[LDA (VWN)] tetragonal TiTaRu2 (110) surface (space group P4/mmm, no. 123), 6.6 Å film: density of states within about 0.2 eV of the Fermi energy = 0.781 states/eV per atom
[DFT (LDA)] rhombohedral Ti2CN (11-20) surface (space group R-3m, no. 166), 9.0 Å film: density of states within about 0.2 eV of the Fermi energy = 0.452 states/eV per atom
[DFT-PBE] fcc In (110) surface, 6.8 Å film (remark: doubtful): density of states within about 0.2 eV of the Fermi energy = 0.626 states/eV per atom
[optB88-vdW] hcp Hf (space group P63/mmc): density of states within about 0.2 eV of the Fermi energy = 0.809 states/eV per atom, average v_F = 3.935 10⁵ m/s
[DFT (LDA)] AlB2-type MgB2 (space group P6/mmm), (11-20) surface, 9.1 Å film: density of states within about 0.2 eV of the Fermi energy = 0.267 states/eV per atom
[DFT-PBE] orthorhombic Fe3Co (010) surface (space group Cmmm, no. 65), 5.9 Å film: density of states within about 0.2 eV of the Fermi energy = 0.924 states/eV per atom, spin polarisation near the Fermi level = -45.00 %, maximum atom-resolved spin moment = 2.625 Bohr magnetons
[DFT-PBEsol] TiSi2, slab cut parallel to the (001) plane, about 8 Å thick: density of states within about 0.2 eV of the Fermi energy = 0.778 states/eV per atom
[DFT-PBE] tetragonal MgMnGe (space group P4/nmm, no. 129): density of states within about 0.2 eV of the Fermi energy = 0.565 states/eV per atom, spin polarisation near the Fermi level = -26.99 %, maximum atom-resolved spin moment = 2.136 Bohr magnetons [measured: ordered moment = 3.3 μB (for Mn, give or take 0.1, if the moments lie in the basal plane, at 2 K, by neutron diffraction)]